Calculated properties

PtTe2 [P-3m1], (10-10) surface, 7.0 Å film; r²SCAN+SOC; work function: 4.9 eV; vs measured: PtTe2 (1T, P-3m1): work function = 4.65 eV (single crystal, (001) face, ultraviolet photoelectron spectroscopy)
C49 titanium disilicide, (110) facet, 10.3 Å film; rev-vdW-DF2 (remark: doubtful: it includes the strain energy of another functional's geometry); surface energy: 2.1 J m⁻²
boron phosphide [R3m], C(P) center, 1 in 25; DFT (LDA) (remark: doubtful); net spin magnetization integrated over the cell: 0.338 μB; maximum local spin moment: 0.010 μB
Sn2SbBr [P-6m2], (11-20) facet, 4.3 Å film; DFT-PBEsol; calculated Eg: 0.3 eV